With GGA-PBE, we obtain for the Fe-Cd compound FeCd13 in No. 12 an electronic density of states near the Fermi level (within about 0.4 eV) of 0.379 states/eV per atom, a spin polarization near the Fermi level of -22.26 % and a largest local spin magnetic moment μ_spin of 2.077 Bohr magnetons.
With GGA-PBEsol, we obtain for FeCr2O4 in Fd-3m an electronic density of states near the Fermi level (within about 0.4 eV) of 0.463 states/eV per atom, a spin polarization near the Fermi level of 84.48 % and a largest local spin magnetic moment μ_spin of 3.014 Bohr magnetons.
With GGA-PBE, we obtain for LaVO3 in Pnma (+0.5% biaxial strain in the (001) plane) an electronic density of states near the Fermi level (within about 0.4 eV) of 0.494 states/eV per atom, a spin polarization near the Fermi level of 97.15 %, a largest local spin magnetic moment μ_spin of 1.762 Bohr magnetons, a ΔE vs. the undeformed cell of 0.342 meV/atom and a direction-averaged in-plane stress σip (positive for tension) of 1.148 GPa. Experimentally, unstrained LaVO3 (distorted perovskite, Pnma) has an ordered moment of 1.3 μB (for V, neutron scattering).
Calculations on Al3AsB2N6 in No. 156 (under 1.5 GPa) with DFT-LDA (remark: doubtful) yield an electronic density of states near the Fermi level (within about 0.4 eV) of 0.231 states/eV per atom.
With r2SCAN meta-GGA, we obtain for Hf4Ni7Ge6 (hafnium nickel germanide) in No. 229 (uniaxially strained by +1.6% along [001]) an electronic density of states near the Fermi level (within about 0.4 eV) of 0.721 states/eV per atom, a ΔE vs. the undeformed cell of 1.675 meV/atom and a uniaxial stress σ (positive in tension) of 2.510 GPa.
Calculations on the Ag-Cu-Al compound AgCu11Al4 in No. 115 with AM05 yield an electronic density of states near the Fermi level (within about 0.4 eV) of 0.300 states/eV per atom.
Calculations on the Ni-Ir compound NiIr in No. 123 with MS2 yield an electronic density of states near the Fermi level (within about 0.4 eV) of 1.180 states/eV per atom.
Calculations on WMo3N2 in Cm with r2SCAN meta-GGA yield an electronic density of states near the Fermi level (within about 0.4 eV) of 0.578 states/eV per atom.